First-principles data

compound  symmetry  system  functional  V/N [A^3/atom]  experimental value
Ta2Mo5 intermetallic  R-3m, No. 166  (10-10) biaxial strain, ε = +1%  DFT-PBEsol  16.1  -
In4TeSeS2  P1, No. 1  ordered Cm structure with 30% unlike-atom pairs  rev-vdW-DF2  29.9  -
silica (SiO2)  P21/c, No. 14  -  DFT-PBEsol  13.0  SiO2 (P3221): volume = 12.56 Å³/atom (298 K, diffraction)
TaW3S5Se3  Cm, No. 8  (100) biaxial strain, ε = -1%  r2SCAN+D3(BJ)  18.9  -
Zn2Sb2O7  C2/m, No. 12  uniaxial [001] strain of +2.4%  DFT-HSE06  14.7  -
dihafnium sulfide (Hf2S)  P63/mmc, No. 194  -  DFT-HSE06  19.4  -
FeSi2  P4/mmm  -  MACE-MPA-0 (machine-learned potential)  12.6  volume = 12.47 Å³/atom (diffraction)
MgGeN2  Cm  -  DFT-r2SCAN  11.8  -
Rb2LiNF6  Fm-3m  -  PET-MAD-S 1.6+D3(BJ) (machine-learned potential)  12.8  -
PbBiAsO5  P-1  -  DFT-r2SCAN  16.2  -
SrCuNiP2  F222  I-4m2 order  DFT-r2SCAN  15.8  -
molybdenum palladium silicide (MoPd3Si5)  P3m1, No. 156  -  DFT-HSE06  16.0  -
C3H3BrN2S3  P21/m  -1% biaxial strain in the (001) plane  r2SCAN+D3(BJ)  16.0  -
NpPt intermetallic  Cmcm, No. 63  -  DFT-PBEsol  21.3  -
Au2GaSn2  Cmc21  +1.2% uniaxial strain along [010]  DFT-r2SCAN  24.1  -
MoPd7 intermetallic  I4/mmm, No. 139  (100) biaxial strain, ε = -1.5%  MEAM (force field)  14.6  -
ordered Zr0.75Ti0.25S2  Cmmm, No. 65  -  WC  21.9  -
ordered Sr0.8Ca0.2O  I4/m, No. 87  -  MACE-MPA-0 (machine-learned potential)  16.9  -
C6H28N6S6Sn2  P-1  -  DFT-PBEsol  10.9  volume = 11.03 Å³/atom (170 K, diffraction)
TaCo5 intermetallic  C2/m, No. 12  -  r2SCAN+rVV10  11.6  -
calcium platinum silicide (CaPt3Si2)  P6/mmm, No. 191  -  SevenNet-l3i5 (machine-learned potential)  17.3  -
Ru4Cu intermetallic  Immm, No. 71  (001) biaxial strain, ε = -2.4%  DFT-r2SCAN  12.9  -
Zr7C3N4  R-3m, No. 166  uniaxial [11-20] strain of -1.5%  DFT-r2SCAN  12.4  -
infinite-layer SrCuO2  P4/mmm  -  DFT-r2SCAN  13.2  -